Computed values

## zinc blende aluminum arsenide in F-43m, (1 1 0) surface, film thickness 16.2 Å
PBEsol+D3(BJ)-ATM results
surface energy: 1.06 J/m2

## 2H-gallium arsenide, (10-10) surface, film thickness 10.3 Å
HSE06@PBE results
calculated band gap: 1.67 eV
lab value: bulk GaAs (zincblende, F-43m): band gap = 1.42 eV (300 K, spectroscopic ellipsometry)

## LiMnF3 in P6322
PBE results
remark: not the ground state
largest spin moment on one atom: 4.247 μB

## InGaAl4N6 in P3m1, neutral N vacancy (site 6 of 6), 36-atom cell
PBE results
mean outward shift of the defect site's first shell of neighbours: -0.006 Å
largest shift of a host atom: 0.183 Å

## Al8MoTi3 in Imm2, B_i⁰ defect, 24-atom cell, chemical potentials of the pure elements
PBEsol results
defect formation energy: 0.48 eV

## Al3GaSb4 in P3m1
PBE results
energy of formation: -0.16 eV/atom

## 2H-aluminum phosphide, (11-20) surface, film thickness 11.7 Å
PBE results
mean distance to the nearest neighbour: 2.350 Å
distance between the film's outermost nuclei: 10.05 Å
shortest distance between two atoms: 2.310 Å

## nickel cobalt sulfide (NiCo2S4) in I4_1/amd, Si_Co defect, 1 of 8 replaced
LDA results
remark: doubtful: it includes the strain energy of another functional's geometry
substitution energy: -0.20 eV